Calculated properties

Q: What does EAM (force field) give for monoclinic Ta2W2Mo3 [C2/m, no. 12]?
A: The mean atomic volume is 16.3 Å^3/atom.

Task: estimate the HSE06@PBE result for CuPt-ordered Al0.5Ga0.5As(11-20) [R3m, no. 160] (6.0 Å thick film).
Answer: calculated minimum direct energy gap 1.025 eV

Task: estimate the HSE06@PBE result for a sheet of WMoSe4 [Pmma] (2 layers).
Answer: electron affinity 3.52 eV

Task: estimate the optB88-vdW result for F substituting for O (next to 1 Ti and 1 W) in TiWO5 [Pmn21] (5% F).
Answer: electronic density of states near the Fermi level (within about 0.4 eV) 0.137 states/eV per atom

Q: What does r2SCAN+D3(BJ) give for trigonal ordered InSe0.5S0.5 [P3m1, no. 156] (remark: doubtful: it includes the strain energy of another functional's geometry)?
A: The E_f is -0.71 eV atom⁻¹.

Task: estimate the revTPSS result for rhombohedral La6YLuO12 [R-3, no. 148].
Answer: average electron effective mass 0.53 m0

Task: estimate the PBE0@PBE result for the (010) surface of MgBe3O4 [Cm] (7.1 Å film).
Answer: IP 7.58 eV

Task: estimate the EAM (force field) result for CoAu3 [Pm-3m] (remark: not the ground state).
Answer: mixing energy relative to Au and Co in the Fm-3m structure -19.95 meV per atom

Q: What does r2SCAN+D3(BJ) give for a 2D sheet of monoclinic In6Se5S [Cm, no. 8] (1 monolayer)?
A: The mean nearest-neighbour distance is 2.614 Å, the thickness d from the bottommost to the topmost atom is 5.382 Å, the unit-cell edge length a is 3.991 Å and the b is 20.72 Å.

Q: What does DFT-r2SCAN give for orthorhombic Nb2CN [Pmm2, no. 25]?
A: The electronic density of states near the Fermi level (within about 0.4 eV) is 0.503 states/eV per atom.

Task: estimate the EAM (force field) result for trigonal CoCuAl3 [P3m1, no. 156] (remark: without LO-TO splitting).
Answer: highest Γ-point phonon frequency 320 cm⁻¹

Task: estimate the revPBE result for a slab model of the (110) surface of aluminum nitride (AlN) (approximately 11 Å thick).
Answer: electron affinity 2.79 eV

Q: What does DFT-PBEsol give for a neutral Ge vacancy defect (site 2 of 2) in monoclinic ordered Ge0.75Si0.25O2 [C2, no. 5] (24-atom supercell)?
A: The net magnetic moment of the simulation cell (spin only) is 4 Bohr magnetons and the highest spin moment of any atom is 0.789 Bohr magnetons.

Task: estimate the DFT-PBEsol result for the (0001) surface of β-MoSi2 [P6222] (13.1 Å film).
Answer: mean nearest-neighbour distance 2.499 Å, film thickness t from the outermost nuclear positions 11.01 Å and min. internuclear distance 2.437 Å

Task: estimate the DFT-PBEsol result for bcc niobium.
Answer: electronic density of states near the Fermi level (within about 0.4 eV) 1.352 states/eV per atom, ħω_p (directional average) 9.440 eV and direction-averaged ρλ 3.826 10⁻¹⁶ Ω m²
Experiment gives Nb (Im-3m) a plasma energy of 7.91 eV (from infrared Drude fit, optical) and a product of resistivity and mean free path of 3.72 10⁻¹⁶ Ω m² (the material constant of Mayadas et al.).

Q: What does DFT-PBEsol give for the (11-20) surface of RhCu [P-6m2] (5.3 Å film)?
A: The electronic density of states near the Fermi level (within about 0.2 eV) is 1.459 states/eV per atom.

Q: What does rev-vdW-DF2 give for a neutral S vacancy defect (next to 1 Pt and 2 Sn) in monoclinic SnPtS2Se2 [Pm, no. 6] (24-atom supercell, elemental reference states)?
A: The defect formation enthalpy ΔHf is 1.90 eV.

Task: estimate the DFT-PBE result for a Si dopant on an As site in rhombohedral Ga4P2AsSb [R3m, no. 160] (1 out of 4).
Answer: calculated energy separation between the highest filled and lowest empty states 0.000 eV

Q: What does MACE-MPA-0 (machine-learned potential) give for In substituting for Zn in CdZnSn2O6 [R3] (1 in 4)?
A: The substitution energy E_sub is -0.42 eV.

Q: What does DFT-r2SCAN give for an As dopant on a Si site in rhombohedral ordered MnSi0.75Ge0.25 [R3, no. 146] (x_As = 8.33%)?
A: The electronic density of states near the Fermi level (within about 0.4 eV) is 0.395 states/eV per atom, the spin polarisation of the electronic states near the Fermi level is -28.19 %, the net magnetic moment of the simulation cell (spin only) is 32.94 Bohr magnetons and the highest spin moment of any atom is 2.431 Bohr magnetons.

Task: estimate the DFT-PBEsol result for the (010) surface of orthorhombic hafnium silicate (HfSiO4) [Cmmm, no. 65] (6.6 Å thick film).
Answer: IP 7.28 eV

Q: What does PET-OMat-S (machine-learned potential) give for Sc substituting for Zr in HfZrN2 [P-3m1] (1 in 8)?
A: The substitution energy E_sub is -0.24 eV.

Task: estimate the HSE06@PBE result for monoclinic AgBi2S3Br(010) [P21/m, no. 11] (6.0 Å thick film).
Answer: IP 6.23 eV

Task: estimate the DFT-PBEsol result for an Al dopant on an As site (next to 3 Nb and 2 Ta) in monoclinic TaNb2MoAs8 [Cm, no. 8] (x_Al = 6.25%).
Answer: electronic density of states near the Fermi level (within about 0.4 eV) 0.313 states/eV per atom

Q: What does PET-OMat-S (machine-learned potential) give for orthorhombic In2GaAlSb4 [Pmm2, no. 25]?
A: The mean atomic volume is 33.2 Å^3/atom.

Q: What does DFT-HSE06 give for monoclinic In2GaAs2Sc3N8 [Pm, no. 6]?
A: The calculated band gap is 0.97 eV.

Q: What does WC give for tetragonal Si3C [P-4m2, no. 115]?
A: The electronic density of states near the Fermi level (within about 0.4 eV) is 0.126 states/eV per atom.

Task: estimate the TPSS result for a Nb dopant on a Hf site in anatase hafnium oxide (doped at 1 in 10, biaxially strained by -0.5% in the (001) plane) (remark: doubtful: it includes the strain energy of another functional's geometry).
Answer: substitution energy E_sub 3.78 eV

Task: estimate the PW91 result for Si3Ge5 [P-43m].
Answer: E_f 0.03 eV atom⁻¹

Q: What does HSE06@PBE give for the (11-20) surface of ZnSiN2 [R3m] (7.6 Å film)?
A: The electron affinity is 3.82 eV.

Q: What does DFT-r2SCAN give for a neutral Si antisite on the Al site in tetragonal LiAlSi [P4/nmm, no. 129] (24-atom supercell)?
A: The mean radial displacement of the defect's first coordination shell (positive outward) is -0.005 Å and the maximum host-atom displacement Δr_max is 0.085 Å.

Task: estimate the rev-vdW-DF2 result for PtSiCSn [R3m].
Answer: electronic density of states near the Fermi level (within about 0.4 eV) 0.325 states/eV per atom